Simulation summary

formula; space group; system; functional; remark; calculated band gap [eV]; experiment
TlAgTe2; I-4m2; -; LDA; -; 0.00; TlAgTe2 (phase not stated): band gap = 0.6 eV
senarmontite (antimony(III) oxide); -; -; optB86b-vdW; -; 3.05; optical gap = 4.0 eV (roughly, for indirect transitions, at an unstated temperature, by optical measurements)
chalcopyrite copper gallium disulfide; -; -; HSE06+D3; -; 2.34; band gap = 2.49 eV
AlSb; F-43m; on the r2SCAN+rVV10 structure; r2SCANh; -; 1.90; band gap = 1.6 eV (sphalerite, 298 K)
uvarovite garnet Ca3Cr2Si3O12; -; -; HSE06+D3; -; 5.46; -
epsilon-tellurium tetraiodide; -; -; r2SCAN0; -; 3.35; -
Ag2CrO4; Pnma; -; r2SCANh; -; 2.38; band gap = 1.75 eV (powder)
CsCeCdSe3; Cmcm; on the r2SCAN+rVV10 structure; B3LYP; -; 3.45; band gap = 2.4 eV (orthorhombic)
barite-type lead(II) sulfate; -; -; r2SCANh; -; 5.50; -
monoclinic WO3; P21/c; on the r2SCAN structure; PBE0; -; 3.67; band gap = 2.8 eV (monoclinic)
mercury(I) chloride; I4/mmm; structure from r2SCAN with the rVV10 vdW correction; HISS; -; 3.74; band gap = 3.5 eV
Na3MoO4Cl; P4/nmm; based on the r2SCAN crystal structure; QSGW; -; 8.80; -
cerium mononitride; Fm-3m; -; r2SCAN0; -; 1.63; band gap = 0 eV (a metal, no gap)
rock salt rubidium fluoride; -; based on the r2SCAN crystal structure; PBEsol with ACBN0's U's; -; 8.67; optical gap = 9.5 eV (lowest absorption peak)
monoclinic CuO; C2/c; -; PBE; -; 0.00; -
orthorhombic perovskite lanthanum gallate; -; based on the r2SCAN crystal structure; PBEsol with ACBN0's U's; -; 5.84; band gap = 4.4 eV (orthorhombic perovskite)
RbOs2O6; Fd-3m; -; HSE06+D3; -; 0.23; band gap = 0 eV (a metal, no gap)
orthorhombic alpha-copper thiocyanate; -; based on the r2SCAN crystal structure; r2SCAN0; -; 4.56; CuSCN (phase not stated): band gap = 3.4 eV
marcasite-type osmium diphosphide; -; -; OFR2; -; 0.80; optical gap = 1.2 eV (ceramic, 298 K, approximate, sintered sample, diffuse reflectance)
CsInTe2; C2/c; -; rVV10; it relaxed far from the starting structure; 1.13; CsInTe2 (I4/mcm): band gap = 2.16 eV
Th2Se5; Pbcn; based on the r2SCAN crystal structure; DD-r2SCANH with spin-orbit coupling; -; 1.22; -
chromium tetraphosphide; C2/c; -; r2SCAN0; -; 1.65; -
Sr2Co2O5; Ima2; -; HSE06; -; 2.70; -
bis-boronic acid; P21/c; -; HSE06+D3; -; 6.27; -